Computed values

crystal	symmetry	case	functional	remark	result	experiment
HfZr<sub>2</sub>S<sub>4</sub>Se<sub>2</sub>	P3m1, no. 156	vanadium at the Hf position, 1 in 4	r2SCAN+D3(BJ)	-	lattice parameter a 3.675 angstrom; unit-cell edge length c 17.86 angstrom; average bond length at the dopant site (6 nearest neighbors) 2.515 angstrom; volumetric strain based on volume per atom -1.488 %	-
YCuP (11-20) surface	P-6m2, no. 187	9.7 Å film	GGA-PBEsol	-	surface energy σ 1.67 J m-2	-
CsH<sub>4</sub>AlO<sub>2</sub>F<sub>4</sub>	C2/c, no. 15	neutral Al self-interstitial, 24-atom cell	HSE	doubtful: differences from other cells or methods may come from unequal k-meshes, smearings or other settings	highest spin magnetic moment among all atomic sites 0.071 μ_B	-
Ti<sub>4</sub>Al<sub>3</sub>	Cmmm, no. 65	-	HSE	-	electronic DOS in a window of about ±0.4 eV centered on the Fermi energy 0.444 states/eV per atom	-
KLiS	P4/nmm	(100) surface, 12.8 Å film	r2SCAN+rVV10	doubtful: it includes the strain energy of another functional's geometry	surface energy σ 0.57 J m-2	-
Li<sub>2</sub>TiTeO<sub>6</sub>	R3, no. 146	Ta at the Ti position, 1 in 4	r²SCAN	-	calculated max. energy gap near E<sub>F</sub> 2.906 eV; calculated energy gap between occupied and unoccupied states 0.000 eV	undoped Li2TiTeO6 (Pnn2): band gap = 3.67 eV
orthorhombic PtSi	Pnma	Pd substituting for Si, 1 in 16	r²SCAN	-	energy of substitution -0.01 eV	-
NbCrGaC	P63mc	Se substituting for C, 1 in 8	r2SCAN+rVV10	-	electronic DOS in a window of about ±0.4 eV centered on the Fermi energy 0.637 states/eV per atom	-
HfWRuC	P-6m2, no. 187	neutral missing W atom, 32-atom cell	AM05	-	electronic DOS in a window of about ±0.4 eV centered on the Fermi energy 0.587 states/eV per atom	-
Cs2TcBr6	Fm-3m	(110) surface, 14.8 Å film	r2SCAN+SOC	-	E<sub>vac</sub> − E<sub>F</sub> 5.54 eV	-
Sn<sub>3</sub>PbSe<sub>2</sub>Te<sub>2</sub>	Fmm2, no. 42	-	SCAN+rVV10	-	formation energy from the elements -0.32 eV atom⁻¹	-
CaIr<sub>2</sub>O<sub>6</sub> (10-11) surface	P-31m, no. 162	6.6 Å film	HSE	doubtful	conduction band minimum below the vacuum level 5.01 eV	-